| crystal | symmetry | system | method | remark | result | measured |
|---|---|---|---|---|---|---|
| CuLiSb | P6_3mc | - | DFT-PBEsol | - | density 6.084 g/cc; average nearest-neighbor distance 2.628 Å; a-axis length 4.340 Å; length of lattice vector c 6.434 Å; ⟨d⟩ from the Cu site to its 7 NNs 2.656 Å | - |
| C15 V2Zr | - | biaxially strained by +0.5% in the (110) plane | SCAN | - | DOS within ~0.2 eV of E_F 1.914 states/eV per atom; ΔE vs. the undeformed cell -0.119 meV per atom; average of the two in-plane principal stresses (tension taken as positive) -0.370 GPa | - |
| AuHf2 | I4/mmm | using the Hf2Cu cell parameters | SevenNet-l3i5 (machine-learned potential) | - | frequency of the lowest Γ-point optical mode (negative values denote imaginary frequencies) 94.85 cm^-1 | - |
| BCo6Mo6 | Fd-3m | - | DFT-PBE | - | a-axis length 10.89 Å | - |
| antimony(III) selenide (Sb2Se3) | - | 2D form | PW91 | - | mean in-plane stiffness (2D Young's modulus) 65.65 N/m | - |
| N3TiZr2 | C2/m | C2/m-ordered, unlike-pair fraction 50% | DFT-PBE | - | calculated E_gap 0.00 eV | - |
| BaHfO6SnSr | F-43m | - | PW91 | - | calculated E_gap 3.64 eV | - |
| TiSi | Cmmm | -3% uniaxial strain along [001] | DFT-PBE | - | DOS within ~0.2 eV of E_F 0.556 states/eV per atom | - |
| CdS5Sn4 | I4/mmm | - | DFT-PBEsol | - | density 5.374 g/cc; average nearest-neighbor distance 2.709 Å; a-axis length 4.038 Å; length of lattice vector c 28.33 Å; ⟨d⟩ from the Cd site to its 6 NNs 2.780 Å | - |
| CGe2Si2Ta | P3m1 | - | PET-OMAD-S (machine-learned potential) | - | volume 15.3 Å3/atom | - |
| CuInW2O8 | P2 | -2% uniaxial strain along [001] | DFT-PBE | doubtful | electron effective mass 1.78 m_0 | - |
| vanadia (V2O5) | Cmmm | using the Ta2O5 cell parameters | DFT-r2SCAN | - | DOS within ~0.2 eV of E_F 0.255 states/eV per atom | - |
| GaInPSb | Pmm2 | biaxially strained by +2% in the (001) plane | CHGNet 0.3.0 (machine-learned potential) | doubtful: it relaxed to a cell whose proportions differ from the given one's by over 8% | volume 27.6 Å3/atom | - |
| defect stannite ZnIn2Se4 | I-42m | - | MACE-MPA-0 (machine-learned potential) | - | relative energy E_rel (reference: Aem2 structure) -10.08 meV per atom | - |
| RbSmNiTe3 | Cmcm | - | DFT-PBE | - | formation energy per atom -1.10 eV per atom | - |
| Al2BaO6Ti | P2_1/m | - | MACE-MPA-0 (machine-learned potential) | - | Voigt–Reuss–Hill shear modulus 33.53 GPa; E_Hill 81.61 GPa | - |
| HfO9Pb3Zr2 | Cmmm | - | LAK | - | calculated minimum vertical band gap 3.058 eV | - |
| As3N5 | Imm2 | biaxially strained by -1.2% in the (100) plane | DFT-r2SCAN | - | reciprocal of the direction-averaged inverse hole effective mass 1.406 m_0; ΔE vs. the undeformed cell 2.249 meV per atom; average of the two in-plane principal stresses (tension taken as positive) -2.261 GPa | - |
| GaO2Rb | Fd-3m | (001) biaxial strain, ε_∥ = +2%, ε_⊥ = 0 | DFT-PBEsol | - | electron effective mass 0.30 m_0 | - |
| As2CoMnSr | I-4m2 | - | DFT (LDA) | - | DOS within ~0.2 eV of E_F 0.786 states/eV per atom; electron spin polarization in an energy window around E_F -36.00 %; largest on-site spin moment 1.114 Bohr magnetons | - |
| Hf2ZrO6 | Immm | - | DFT-r2SCAN | - | electron effective mass 1.27 m_0 | - |
| AgLaPb5 | P4/mmm | biaxially strained by -0.75% in the (001) plane | DFT-r2SCAN | - | calculated E_gap 0.00 eV | - |
| GeSSe | P2/m | - | r²SCAN+D3(BJ) | - | formation energy per atom -0.26 eV per atom | - |
| LN (LiNbO3) | C2/m | -1.6% [100] uniaxial strain | MACE-MPA-0 (machine-learned potential) | - | volume 12.5 Å3/atom | unstrained LiNbO3 (R3c): volume 10.62 Å³/atom (293 K, diffraction) |